Within PBEsol, monoclinic ReAu3Cu [C2/c] ((100) biaxial strain, ε = -3%) (remark: doubtful: the cells may differ in a second way, such as a distortion that only some of them made, so their differences needn't come from the stated change) is found to have a cell volume per atom of 15.3 Å³/atom. Within SevenNet-0 (machine-learned potential), Cu2TiSe2Te [Imm2] is found to have a cell volume per atom of 24.0 Å³/atom. Within PET-OMAD-S (machine-learned potential), orthorhombic CdPbAs2 [Amm2] is found to have a cell volume per atom of 29.6 Å³/atom. Within r2SCAN, rhombohedral PtP [R-3m] ((0001) biaxial strain, ε = -1.5%) is found to have a cell volume per atom of 16.3 Å³/atom. orthorhombic MoRu4Co3 [Cmm2] (under 1.5 GPa pressure) was studied in PBEsol, where its cell volume per atom equals 12.3 Å³/atom. tetragonal WAu4 [I4/m] (+1% strain applied along the [100] axis) was studied in r2SCAN, where its cell volume per atom equals 17.1 Å³/atom. t-LaVO4 (+1% strain applied along the [100] axis) was studied in SevenNet-l3i5 (machine-learned potential), where its cell volume per atom equals 15.7 Å³/atom. As measured, unstrained LaVO4 (P21/c) has a volume of 13.90 Å³/atom (293 K, diffraction). triclinic In3B3P2Sb3As [P1] was studied in PBEsol, where its cell volume per atom equals 21.6 Å³/atom. Within rev-vdW-DF2, rhombohedral ReSSe [R3m] is found to have a cell volume per atom of 18.7 Å³/atom. Within PBEsol, tetragonal Fe4CoAl5 [P4/mmm] is found to have a cell volume per atom of 11.5 Å³/atom. Within PBEsol, CoSn [Pm-3m] is found to have a cell volume per atom of 15.0 Å³/atom. orthorhombic C5H3I2N [Fmm2] was studied in BEEF-vdW, where its cell volume per atom equals 19.2 Å³/atom. When it is measured, the volume is 16.30 Å³/atom (148 K, diffraction). tetragonal Li2CaZrAs4 [P4mm] ((110) biaxial strain, ε = +1.5%) was studied in optB88-vdW, where its cell volume per atom equals 20.0 Å³/atom. rhombohedral YNi4Ga2Al [R-3m] was studied in HISS, where its cell volume per atom equals 14.1 Å³/atom. monoclinic La4Bi3Te [P2/c] was studied in MACE-MPA-0 (machine-learned potential), where its cell volume per atom equals 36.5 Å³/atom. Ag5Li3 [P4/mmm] (at 9 GPa) was studied in PBEsol, where its cell volume per atom equals 14.6 Å³/atom. Within PBEsol, rhombohedral PuCo3 [R-3m] ((0001) biaxial strain, ε = +1.5%) (remark: doubtful) is found to have a cell volume per atom of 13.6 Å³/atom. TaCu3Al [Cmcm] was studied in HSE06, where its cell volume per atom equals 13.6 Å³/atom. D022 NbPd3 [I4/mmm] (under 4 GPa pressure) was studied in mBEEF, where its cell volume per atom equals 14.7 Å³/atom. Measurements on NbPd3 (I4/mmm) at ambient pressure find a volume of 14.90 Å³/atom (diffraction). triclinic C16H11BrO [P1] was studied in HSE06+D3, where its cell volume per atom equals 10.6 Å³/atom. D019 WIr3 was studied in HISS, where its cell volume per atom equals 14.1 Å³/atom. In experiments on WIr3 (P63/mmc), the volume is 14.35 Å³/atom (diffraction). Within r2SCAN, tetragonal CeCoNiAs2 [P4/nmm] is found to have a cell volume per atom of 16.0 Å³/atom. Within PBE+U, SrNiFeF7 [C2] is found to have a cell volume per atom of 12.9 Å³/atom. Within PBEsol, tetragonal MnCo2Al5 [I4/mmm] is found to have a cell volume per atom of 12.7 Å³/atom. trigonal Hf2TaS5Te [P3m1] was studied in r2SCAN+D3(BJ), where its cell volume per atom equals 22.5 Å³/atom. Within WC, cubic antiperovskite Ca3GeO [Pm-3m] (+2% biaxial strain in the (001) plane) is found to have a cell volume per atom of 21.0 Å³/atom. Experimentally, unstrained Ca3GeO (Pm-3m) has a volume of 21.14 Å³/atom (diffraction). monoclinic C4H4O2 [P21] was studied in HSE06+D3, where its cell volume per atom equals 10.2 Å³/atom. In experiments on it, the volume is 10.67 Å³/atom (226 K, diffraction). Within HSE06+D3, hexagonal GaBN2 [P-6m2] is found to have a cell volume per atom of 13.4 Å³/atom. La6Co2Pt [P-31m] was studied in SevenNet-0 (machine-learned potential) (remark: doubtful: it relaxed to a cell whose proportions differ from the given one's by over 8%), where its cell volume per atom equals 31.7 Å³/atom. Within PBEsol, monoclinic Pb5HgSe6 [C2/m] ((001) biaxial strain, ε = +0.75%) is found to have a cell volume per atom of 27.7 Å³/atom. Within r2SCAN, rhombohedral Mo3Te4 [R-3] (+1% strain applied along the [0001] axis) is found to have a cell volume per atom of 26.6 Å³/atom. Experiment gives unstrained Mo3Te4 (R-3) a volume of 24.94 Å³/atom (293 K, diffraction). Within r2SCAN, monoclinic ZrV2Te4 [Cm] is found to have a cell volume per atom of 26.2 Å³/atom.